PBE+D3(BJ) predicts that TaWSSe3 (P3m1) (-0.75% biaxial strain in the (0001) plane) has a volume per atom of 19.7 Å³/atom. GGA-PBEsol gives 8H-SZn (P6<sub>3</sub>mc) a volume per atom of 19.2 Å³/atom. When it is measured, the volume is 19.71 Å³/atom (8-layer polytype, diffraction). optB86b-vdW gives Hf<sub>2</sub>IPSi<sub>2</sub> (P4mm) a volume per atom of 19.3 Å³/atom. PET-OMat-S (machine-learned potential) gives FeTaO4 (F222) a volume per atom of 12.8 Å³/atom. rigid-ion Morse (force field) predicts that MgO<sub>5</sub>Zn<sub>4</sub> (Cm) (+2% biaxial strain in the (100) plane) has a volume per atom of 11.9 Å³/atom. GGA-PBEsol gives S<sub>3</sub>Se<sub>2</sub>Zn<sub>5</sub> (R3m) a volume per atom of 20.5 Å³/atom. PET-OMAD-S+D3(BJ) (machine-learned potential) predicts that FeAs2 (Pnnm) has a volume per atom of 14.3 Å³/atom. Experiment gives FeAs2 (Pnnm) a volume of 15.24 Å³/atom (diffraction). LDA predicts that Hf<sub>3</sub>O<sub>8</sub>Sn (P-43m) (at 10 GPa) has a volume per atom of 10.3 Å³/atom. GGA-PBE gives Al<sub>4</sub>C<sub>2</sub>Ge (R3m) a volume per atom of 14.7 Å³/atom. RPBE gives FPb<sub>2</sub>Sb (P4/mmm) a volume per atom of 29.6 Å³/atom. rev-vdW-DF2 predicts that Pt2InP (Pmn21) has a volume per atom of 17.4 Å³/atom. GGA-PBEsol gives GaIn<sub>4</sub>P<sub>5</sub> (Imm2) (-2.4% uniaxial strain along [001]) a volume per atom of 24.1 Å³/atom. GGA-PBEsol gives GdLaNi<sub>4</sub> (F-43m) a volume per atom of 15.3 Å³/atom. SevenNet-0 (machine-learned potential) gives CrVO4-type PVO4 (Cmcm) (remark: not the ground state) a volume per atom of 11.3 Å³/atom. Experiment gives PVO4 (Cmcm) a volume of 10.65 Å³/atom (diffraction). GGA-PBE gives Li<sub>2</sub>O (Fm-3m) a volume per atom of 8.3 Å³/atom. As measured, Li2O (Fm-3m) has a volume of 8.18 Å³/atom (diffraction). GGA-PBE predicts that AlO<sub>4</sub>Ta (P-4m2) (at 12 GPa) has a volume per atom of 9.5 Å³/atom. In the lab, AlO4Ta (C2/m) at ambient pressure shows a volume of 11.73 Å³/atom (diffraction). GGA-PBEsol predicts that wurtzite InN (+1.5% biaxial strain in the (0001) plane) has a volume per atom of 15.7 Å³/atom. Experimentally, unstrained InN (P63mc) has a volume of 15.39 Å³/atom (diffraction). MACE-MPA-0 (machine-learned potential) predicts that NbP<sub>2</sub>Ta (Pmm2) (+1% uniaxial strain along [010]) has a volume per atom of 15.6 Å³/atom. PET-MAD-S 1.6+D3(BJ) (machine-learned potential) predicts that GaN<sub>2</sub>Sc (R-3m) has a volume per atom of 10.2 Å³/atom. Stillinger-Weber (force field) predicts that Cd<sub>2</sub>SeTe (R3m) has a volume per atom of 30.7 Å³/atom. GGA-PBE gives RbWN2F (P4/mmm) a volume per atom of 14.0 Å³/atom. GGA-PBEsol gives CdZn3S4 (Pm) (-0.8% biaxial strain in the (100) plane) a volume per atom of 20.3 Å³/atom. GGA-PBEsol predicts that FeNi (P-6m2) has a volume per atom of 10.7 Å³/atom. Experiment gives FeNi (P4/mmm) a volume of 11.49 Å³/atom (diffraction). PW91 gives GaIn<sub>2</sub>Lu (P4/mmm) a volume per atom of 22.7 Å³/atom.